DFT results

## LiZn₂AlO₄ (lithium zinc aluminum oxide) (I4̄2m, tetragonal)
rigid-ion Morse (force field) results
volume: 10.8 Å³/atom

## Ba₂Sn₃O₈ (barium tin oxide) (C2/m, monoclinic), +0.75% isotropic strain within the (001) plane
r²SCAN+D3(BJ)-ATM results
volume: 16.2 Å³/atom

## AgInSTe (Cc, monoclinic)
GGA-PBEsol results
volume: 28.0 Å³/atom

## wurtzite BP (P6₃mc, hexagonal), +1% isotropic strain within the (101̄0) plane
GGA-PBEsol results
volume: 11.8 Å³/atom
experiment: unstrained BP (F-43m): volume = 11.77 Å³/atom (diffraction)

## NbRh intermetallic (P4/mmm, tetragonal)
CHGNet 0.3.0 (machine-learned potential) results
volume: 16.1 Å³/atom
experiment: volume = 15.38 Å³/atom (diffraction)

## HfZr2Se3Te3 (P3m1), at 4.5 GPa
rVV10 results
volume: 25.7 Å³/atom

## MgZnO2 (P4/mmm)
DFT-LDA results
volume: 9.2 Å³/atom

## AlCuGa₃InO₈ (R3m, rhombohedral)
MACE-MPA-0 (machine-learned potential) results
volume: 11.0 Å³/atom

## Li₃LaBi₂ intermetallic (P3̄m1, trigonal)
LAK results
volume: 25.8 Å³/atom
experiment: volume = 24.06 Å³/atom (200 K, diffraction)

## PoSe₂ (C2/m, monoclinic)
rVV10 results
volume: 29.8 Å³/atom

## HfZrSn intermetallic (P4/nmm, tetragonal)
r²SCAN results
volume: 22.7 Å³/atom

## GaO (gallium oxide) (Imm2, orthorhombic)
GGA-PBEsol results
volume: 15.3 Å³/atom

## ZrZnAl₂ intermetallic (Cmmm, orthorhombic)
GGA-PBEsol results
volume: 16.5 Å³/atom

## Ba2ScAsS6 (Fm-3m)
vdW-DF2 results
volume: 26.8 Å³/atom

## CsNa₂TlCl₄ (cesium sodium thallium chloride) (P2/m, monoclinic)
DFT-LDA results
volume: 26.6 Å³/atom

## Hf₄TaW₃Si₄ (hafnium tantalum tungsten silicide) (I4̄2m, tetragonal), -1.5% isotropic strain within the (001) plane
MACE-MPA-0 (machine-learned potential) results
volume: 16.8 Å³/atom

## Ga₃NP₂ (Imm2, orthorhombic)
GGA-PBEsol results
volume: 16.8 Å³/atom

## zinc blende HgTe
HSE results
volume: 35.4 Å³/atom
experiment: volume = 34.01 Å³/atom (diffraction)

## CaTe (calcium telluride) (P6₃/mmc, hexagonal), +1.5% axial strain in the [11̄00] direction
GGA-PBEsol results
volume: 31.8 Å³/atom
experiment: unstrained CaTe (Fm-3m): volume = 31.93 Å³/atom (diffraction)

## MgLaY intermetallic (I4mm, tetragonal)
r²SCAN results
volume: 31.4 Å³/atom

## LuN₂OTa (Ima2, orthorhombic)
GGA-PBEsol results
volume: 12.0 Å³/atom

## YS₂ (yttrium sulfide) (C2/m, monoclinic)
PET-OMat-S (machine-learned potential) results
volume: 23.1 Å³/atom

## ZrIrCu (Cmcm), at 15 GPa
r²SCAN results
volume: 15.3 Å³/atom

## Cl₆CsI (R3̄m, rhombohedral)
SevenNet-l3i5 (machine-learned potential) results
volume: 38.8 Å³/atom